Simulation summary

[DFT (PBEsol)] La7Sc (P-6m2): density of states within about 0.4 eV of the Fermi energy = 1.684 states/eV per atom, Voigt–Reuss–Hill shear modulus = 15.51 GPa, Young's modulus (Voigt–Reuss–Hill average) = 39.62 GPa, highest Γ-point phonon frequency of the simulation cell = 125.0 cm^-1, Poisson's ratio (Hill) = 0.277, polycrystalline longitudinal sound velocity = 2.801 km/s
[DFT (PBEsol)] hcp Ir, neutral iridium vacancy, 36-atom cell, from the pure elements: E_f = 1.43 eV [observed: Ir (Fm-3m): vacancy formation energy 1.97 eV]
[rVV10] FePTe3 (C2/m), sheet, 1 layer: ΔHf = 0.15 eV per atom
[DFT-LDA] mohite (Cu2SnS3), (010) surface plane, 17.2 Å film (remark: doubtful: the gap is so narrow that the bands may be crossed or inverted): calculated E_gap = 0.05 eV
[DFT (PBE)] monoclinic MoWS4 (C2/m), 2D sheet, 1 layer: ionization potential (IP) = 5.81 eV
[DFT-LDA] ε-MoO3, nitrogen atom occupying an oxygen lattice site (2-fold site), 4.17% N: total magnetic moment per cell = 1 μ_B, largest atomic spin magnetic moment = 0.630 μ_B
[WC] GeSiN2O (P21), (001) surface, 9.6 Å film: ionization potential (IP) = 6.41 eV
[HSE06 hybrid DFT] MgMnZn2Cl8, 2D sheet (remark: doubtful: it includes the strain energy of another functional's geometry): mixing energy relative to isostructural MnZnCl4 and MgZnCl4 sheets = 0.160 meV atom⁻¹
[RPBE] tetragonal Li4NH (I41/a): ΔHf = -0.39 eV per atom
[DFT-LDA] WMoS3Te (Pm), sheet, 1 layer (remark: doubtful): electron affinity χ = 4.61 eV
[PBE+U] ilmenite-type MgTiO3: V/N = 10.7 Å³/atom [observed: volume 10.25 Å³/atom (diffraction)]
[DFT (PBE)] rutile VO2 (P42/mnm), In substituting for V, 1 in 8: substitution energy = 3.05 eV
[PBE+D3] tetragonal LaBiOSe2(100) slab (P4/nmm), 4.1 Å film (remark: doubtful: it includes the strain energy of another functional's geometry): surface formation energy = 0.50 J/m2
[DFT-LDA] hexagonal CaGa2(10-10) slab (P63/mmc), 7.8 Å film: density of states within about 0.2 eV of the Fermi energy = 0.709 states/eV per atom
[AM05] tetragonal Al4PSbAs2 (I-4), neutral antisite antimony on the phosphorus sublattice, 32-atom cell: calculated largest gap near EF = 0.999 eV, calculated HOMO-LUMO gap = 0.999 eV
[r2SCAN meta-GGA] rhombohedral NaYS2 (R-3m): calculated E_gap = 2.71 eV [observed: NaYS2 (R-3m): optical gap 4.01 eV (at room temperature, from photoluminescence excitation spectra, on an Eu-doped single crystal)]
[r2SCAN+D4] Al2Cu (Pmmm), neutral Cu-on-Al antisite (next to 8 Al and 4 Cu), 36-atom cell: density of states within about 0.4 eV of the Fermi energy = 0.310 states/eV per atom
[DFT (PBEsol)] orthorhombic MoGeSi(010) slab (Fdd2), 11.0 Å film: WF = 4.38 eV
[DFT (PBEsol)] rock-salt SrO (Fm-3m), Ag substituting for Sr, 12.5% Ag (remark: doubtful): calculated largest gap near EF = 2.533 eV [observed: undoped SrO (Fm-3m): band gap 5.7 eV]
[rVV10] triclinic MnSb2F12 (P-1): V/N = 13.9 Å³/atom [observed: volume 14.37 Å³/atom (diffraction)]
[r2SCAN meta-GGA] tetragonal In4AsP2Sb (P-42m): bulk modulus B0 = 58 GPa
[DFT (PBEsol)] cubic Cr3Si (Pm-3n), vanadium atom occupying a chromium lattice site, 1 in 24: substitution energy = -0.35 eV
[PET-OMat-S (machine-learned potential)] rhombohedral Mg2Cu3Ag (R-3m) (remark: doubtful: the cell and its end members may not have kept one structure): E_mix (ref. MgCu2 and MgAg2, both Fd-3m) = 19.94 meV atom⁻¹
[rev-vdW-DF2] orthorhombic PbO (Pmn21), 2D sheet, 3 layers: mean nearest-neighbor separation = 2.247 Å, vertical distance between the top and bottom atoms = 14.99 Å, mean interlayer distance = 6.104 Å